{"formula": "Sc3GaO", "sg": "Pm-3m, #221", "case": "using the Sc3FeO cell parameters", "xc": "BEEF-vdW", "remark": "without LO-TO splitting", "highest Γ-point phonon frequency [cm⁻¹]": 505}
{"formula": "K2InH5", "sg": "P4/mmm, #123", "xc": "DD-RSH-CAM", "calculated E_gap [eV]": 3.52}
{"formula": "Al2ZrO5", "sg": "Cmcm", "case": "-1% biaxial strain in the (001) plane", "xc": "GW (G0W0 from r²SCAN)", "calculated lowest direct bandgap [eV]": 7.410}
{"formula": "TiGeO4", "sg": "I41/a", "xc": "PBEsol+SOC", "remark": "without LO-TO splitting", "highest Γ-point phonon frequency [cm⁻¹]": 788}
{"formula": "ordered W0.5Mo0.5Co", "sg": "Cmmm, #65", "xc": "DFT-r2SCAN", "mean atomic volume [Å3/atom]": 12.8}
{"formula": "InGeAsS", "sg": "P3m1, #156", "xc": "PET-OMAD-S+D3(BJ) (machine-learned potential)", "shear modulus (VRH average) [GPa]": 23.47, "VRH Young's modulus [GPa]": 58.41, "second-order elastic constant C11 [GPa]": 95.13, "second-order elastic constant C12 [GPa]": 23.69, "second-order elastic constant C13 [GPa]": 20.83, "second-order elastic constant C33 [GPa]": 44.43}
{"formula": "Cd2InN", "sg": "P63/mmc, #194", "xc": "DFT-HSE06", "density of electronic states g(E) within roughly 0.2 eV on either side of the Fermi level [states/eV per atom]": 0.333}
{"formula": "InAl7N5AsP2", "sg": "Pm, #6", "case": "uniaxially strained by -2% along [010]", "xc": "AM05", "calculated E_gap [eV]": 0.00}
{"formula": "ordered AgZnInTe0.5Se2.5", "sg": "P1, #1", "xc": "r²SCAN+D4+SOC", "me* [mₑ]": 0.07}
{"formula": "Cd3Pt4Al", "sg": "I4/mmm, #139", "xc": "optB86b-vdW", "density of electronic states g(E) within roughly 0.2 eV on either side of the Fermi level [states/eV per atom]": 0.248}
{"formula": "R-niobium pentoxide", "case": "uniaxially strained by +2% along [010]", "expt.": "unstrained Nb2O5 (phase not stated): density 4.47 g/cm³ (given as specific gravity)", "xc": "DFT-r2SCAN", "lattice constant a [Å]": 12.77, "cell parameter along the b axis [Å]": 3.899, "unit-cell edge length c [Å]": 3.978, "ρ [g/cm³]": 4.458, "mean nearest-neighbour distance [Å]": 1.862, "shortest bond length from Nb to its first coordination sphere [Å]": 1.774}
{"formula": "BeZnSe2", "sg": "I-42d, #122", "xc": "PET-MAD-S 1.6 (machine-learned potential)", "energy relative to the Pmn21 phase [meV per atom]": -12.27}
{"formula": "PbSnTe2", "sg": "R3m, #160", "case": "uniaxially strained by +2.4% along [1-100]", "xc": "HISS", "min. optical phonon freq. at Γ (imag. as negative) [cm⁻¹]": 38.28}
{"formula": "Sc2RhPd", "sg": "P4/mmm, #123", "xc": "DFT-r2SCAN", "min. optical phonon freq. at Γ (imag. as negative) [cm⁻¹]": 100.1}
{"formula": "In2Ge2Te7", "sg": "Fd-3m, #227", "xc": "vdW-DF2", "mean atomic volume [Å3/atom]": 37.9}
{"formula": "La3FeSb", "sg": "P4mm, #99", "xc": "MACE-MPA-0 (machine-learned potential)", "formation energy from the elements [eV atom⁻¹]": -0.48}
{"formula": "Sc5Co4Ni", "sg": "P4/mmm, #123", "xc": "vdW-DF-cx", "magnetic moment [μB/atom]": 0.08}
{"formula": "ordered Cs0.5K0.5HCl2", "sg": "I422, #97", "xc": "DFT-PBEsol", "min. optical phonon freq. at Γ (imag. as negative) [cm⁻¹]": 33.41, "average high-frequency dielectric constant": 2.561, "n_avg (long-wavelength limit, mean over directions)": 1.600, "birefringence Δn (ne − no)": -0.115}
{"formula": "ordered In0.4Ga0.2Al0.4Sb", "sg": "Imm2, #44", "xc": "DFT (LDA)", "me* [mₑ]": 0.03}
{"formula": "NbTiGe", "sg": "I4/mmm", "case": "on the lattice of HfTiGe", "xc": "HSE12s", "calculated E_gap [eV]": 0.00}
{"formula": "ordered Ta2.5Nb0.5C2", "sg": "P4/m, #83", "case": "at 6 GPa", "xc": "DFT-r2SCAN", "density of electronic states g(E) within roughly 0.2 eV on either side of the Fermi level [states/eV per atom]": 0.388}
{"formula": "InGa2Al3Sb6", "sg": "Pmm2, #25", "xc": "DFT-PBEsol", "longitudinal acoustic velocity (polycrystalline average) [km/s]": 4.236, "vt (polycrystal) [km/s]": 2.385, "θD from the mean sound velocity [K]": 254.8}
{"formula": "MgTiZn", "sg": "P4/nmm, #129", "xc": "DFT-r2SCAN", "density of electronic states g(E) within roughly 0.2 eV on either side of the Fermi level [states/eV per atom]": 0.610}
{"formula": "AlN", "sg": "F-43m", "case": "-3% uniaxial strain along [110]", "expt.": "AlN (F-43m): static permittivity 8.07 (film, from the ellipsometric dielectric function)", "xc": "DFT-PBEsol", "static dielectric constant": 8.4}